Simulation summary

WC gives Y₃Cu₂Al in P4/mmm, #123 a density of states N(E) averaged over approximately EF ± 0.2 eV of 0.608 states/eV per atom.
DFT-HSE06 gives FeCo2Ga in Fm-3m (-0.75% uniaxial strain along [111]) a cell volume per atom of 12.2 Å³/atom. Experimentally, unstrained FeCo2Ga (Fm-3m) has a volume of 11.80 Å³/atom (diffraction).
PET-MAD-S 1.6 (machine-learned potential) gives Rb₂Mg₃GeP₄ in C222, #21 an enthalpy of formation of -0.66 eV/atom.
DFT-PBEsol gives ordered GaAs₀.₈Sb₀.₂ in Imm2, #44 a softest optical mode frequency at q = 0 (negative if unstable) of 52.22 1/cm.
DFT-r2SCAN predicts that Mg₂PtSi in P6₃/mmc, #194 has a cell volume per atom of 16.8 Å³/atom. Experimentally, it has a volume of 16.73 Å³/atom (diffraction).
PBEsol+DMFT predicts that Hf2PdCu2 in I4/mmm has a maximum long-time d-shell magnetic moment in the paramagnetic phase of 0.030 Bohr magnetons, an instantaneous d-shell moment (maximum over sites) of 0.826 Bohr magnetons and a quasiparticle mass enhancement of 1.008.
OFR2 predicts that Pt₄Cd in R3̄m, #166 has a density of states N(E) averaged over approximately EF ± 0.2 eV of 1.210 states/eV per atom.
DFT (LDA) gives t-zirconium(IV) oxide a cell volume per atom of 10.8 Å³/atom. In experiments on ZrO2 (P42/nmc), the volume is 11.16 Å³/atom (diffraction).
DFT-PBEsol predicts that MnP-type nickel monosilicide in Pnma, #62 (-3% uniaxial deformation along [001], cell otherwise fixed) has a density of states N(E) averaged over approximately EF ± 0.2 eV of 0.230 states/eV per atom, a strain energy per atom of 8.673 meV atom⁻¹ and an axial stress under uniaxial loading (tensile positive) of -8.115 GPa.
PET-MAD-S 1.6 (machine-learned potential) gives V₂MoAu in P4/mmm, #123 a cell volume per atom of 14.8 Å³/atom.
AM05 predicts that TaAgGa in P4/nmm, #129 (remark: doubtful: it includes the strain energy of another functional's geometry) has an enthalpy of formation of -0.01 eV/atom.
DFT (LDA) predicts that NiAs-type niobium(II) sulfide (-1% strain applied along the [11̄00] axis) has a cell volume per atom of 14.9 Å³/atom. Measurements on unstrained NbS (P63/mmc) find a volume of 15.42 Å³/atom (diffraction).
HSEsol predicts that Mg₂Cu₃PtZn₆ in Imm2, #44 has a theoretical bandgap energy of 0.00 eV.
DFT-HSE06 predicts that CaF2-type cobalt disilicide (-3% uniaxial deformation along [111], cell otherwise fixed) has a density of states N(E) averaged over approximately EF ± 0.2 eV of 0.256 states/eV per atom, a Fermi-surface average of vF of 9.742 10⁵ m/s, a strain energy per atom of 12.59 meV atom⁻¹ and an axial stress under uniaxial loading (tensile positive) of -11.26 GPa.
DFT (LDA) predicts that Al₂B₃N₅ in R3m, #160 ((0001) plane strained biaxially by -2.25%) has a strain energy per atom of 17.53 meV atom⁻¹ and a mean in-plane stress σ∥ (positive = tensile) of -16.98 GPa.
PET-MAD-S 1.6 (machine-learned potential) gives BaCuSeF in P4/nmm, #129 a cell volume per atom of 20.4 Å³/atom.
DFT-PBEsol gives Li₂VI₃F in Immm, #71 a cell volume per atom of 25.2 Å³/atom.
DFT (LDA) gives LaCr₂SiGeC in P4mm, #99 a density of states N(E) averaged over approximately EF ± 0.4 eV of 0.666 states/eV per atom, a DOS spin polarization near EF of 6.18 % and a highest spin magnetic moment among all atomic sites of 1.525 Bohr magnetons.
DFT-HSE06 gives ordered CuS₀.₅Te₀.₅ in I4̄2d, #122 a theoretical bandgap energy of 0.00 eV.
DD-RSH-CAM gives InGaAlP3 in P3m1 (+0.5% biaxial strain in the (0001) plane) a theoretical Eg^dir of 1.929 eV.
DD-PBE0 gives GaN in R3m (+1.6% biaxial strain in the (0001) plane) a theoretical bandgap energy of 2.93 eV. In the lab, unstrained GaN (adamantine) shows a band gap of 3.4 eV (300 K).
PET-OMat-S (machine-learned potential) predicts that Ru₂AlSi in Fm3̄m, #225 (+1% strain applied along the [110] axis) has a softest optical mode frequency at q = 0 (negative if unstable) of 180.9 1/cm.
DFT (LDA) predicts that SrPb₄Se₅ in Immm, #71 has a theoretical Eg^dir of 0.836 eV.
r2SCAN+SOC predicts that BaBiAs in P2₁/m, #11 has a cell volume per atom of 34.2 Å³/atom.
PET-OMat-S (machine-learned potential) gives Sn3Pb2SeTe4 in C2/m a cell volume per atom of 32.8 Å³/atom.
DFT-r2SCAN predicts that ordered Ga₀.₈Al₀.₂N in I4̄, #82 has a cell volume per atom of 11.2 Å³/atom.
DFT-PBEsol gives KBaAs in F-43m (remark: doubtful) a reciprocal of the direction-averaged inverse hole effective mass of 1.140 mₑ.
DFT-HSE06 predicts that Ta₂SiC in P6₃/mmc, #194 has a density of states N(E) averaged over approximately EF ± 0.2 eV of 0.271 states/eV per atom, a Voigt–Reuss–Hill shear modulus of 124.1 GPa, a VRH-averaged elastic modulus E of 317.9 GPa, a stiffness matrix element C11 of 334.0 GPa, a stiffness matrix element C12 of 170.1 GPa and a stiffness matrix element C13 of 198.7 GPa.
optB86b-vdW gives cadmium monoxide (CdO) in I4/m, #87 a theoretical bandgap energy of 0.23 eV. Measurements on CdO (Fm-3m) find an optical gap of 2.3 eV (undoped).
HSE06+D3(BJ) gives ordered In₀.₅Ga₀.₅Se₀.₅S₀.₂₅Te₀.₂₅ in Cm, #8 an enthalpy of formation of -0.57 eV/atom.
DFT-PBEsol predicts that InAl₂N₃ in I4̄m2, #119 (+3% strain applied along the [110] axis) has a strain energy per atom of 5.154 meV atom⁻¹ and an axial stress under uniaxial loading (tensile positive) of 4.883 GPa.
DFT-r2SCAN gives CoInSn₄ in P4/mmm, #123 (in the CoAuSn₄ lattice) a mean nearest-neighbor separation of 2.707 Å and an In-site bond length averaged over the 8 nearest neighbours of 2.915 Å.